Calculations on Mg5N2TeBr2 in I4/mmm, #139 with r2SCAN+rVV10 yield an E_form of -1.12 eV/atom.

Calculations on VReCl6 in P312, #149 with r2SCAN+U yield an E_form of -1.16 eV/atom.

Calculations on Fe3Co2Ni9P7 in P-6, #174 with PBEsol yield a crystallographic density Dx of 7.53 g/cc and a total density of states (TDOS) at EF of 0.48 per eV per atom.

With HSEsol, we obtain for Rb2AgTaS4 in I-4, #82 a theoretical band gap Eg of 2.45 eV.

Calculations on SrCu2ZnO4 in I4mm, #107 with r2SCAN yield a net spin moment of 0.00 μ_B/atom.

Measurements on CsAuTe (Pmma) find a volume of 39.55 Å³/atom (diffraction). With r2SCAN+rVV10, we obtain for CsAuTe in Pmma, #51 a V/N of 38.9 Å3/atom.

Calculations on palladium trichloride in R-3, #148 with r2SCAN+rVV10 yield a V/N of 22.4 Å3/atom.

With r2SCAN, we obtain for MgMo2O7 in R-3 a theoretical smallest valence-to-conduction band separation at the same k-point of 4.37 eV.

With r2SCAN, we obtain for Ta4CN3 in P-6m2, #187 an E_form of -1.13 eV/atom.

Calculations on CsAu2F7 in C2/c, #15 with r2SCAN yield a net spin moment of 0.00 μ_B/atom.

Experimentally, K2GeF6 (P-3m1) has a density of 3.32 g/cm³. With r2SCAN, we obtain for potassium hexafluorogermanate in P-3m1, #164 a crystallographic density Dx of 3.50 g/cc, an energy above the convex hull of competing phases of -76 meV per atom and an atomization energy per atom of 4.21 eV/atom.

Calculations on Cr3C2 in Cmcm with PBE yield a net spin moment of 0.00 μ_B/atom.